{"formula": "SnWO5", "sg": "I4mm", "case": "at 6 GPa", "xc": "PBEsol", "computed energy gap [eV]": 2.12}
{"formula": "ZrO2", "sg": "P42/nmc", "experiment": "volume 11.16 Å³/atom (diffraction)", "xc": "PBEsol", "volume per atom [Å³ per atom]": 11.1}
{"formula": "BaPbTi2O6", "sg": "P4/mmm", "xc": "RPBE", "ΔEf [eV/atom]": -2.64}
{"formula": "Zn3Si2GeN6", "sg": "P31m", "xc": "PBE", "volume per atom [Å³ per atom]": 11.2}
{"formula": "Hf2ZrTiO8", "sg": "P-42m", "case": "+1.5% biaxial strain in the (001) plane, other dimensions held", "xc": "PBEsol", "strain energy [meV atom⁻¹]": 7.915, "avg. in-plane stress (+ = tension) [GPa]": 7.607}
{"formula": "BaSrRu2O6", "sg": "Amm2", "case": "+1% uniaxial strain along [001]", "xc": "PBEsol", "volume per atom [Å³ per atom]": 12.6}
{"formula": "CdMnSSe", "sg": "Cm", "case": "+3.6% shear strain between [010] and [001]", "xc": "PET-OMat-S (machine-learned potential)", "remark": "doubtful", "strain energy [meV atom⁻¹]": 1.300, "stress in shear [GPa]": 0.440}
{"formula": "Ti2CoSi", "sg": "F-43m", "case": "+2% biaxial strain in the (001) plane, other dimensions held", "xc": "PBE", "magnetic moment per atom [μB per atom]": 0.75}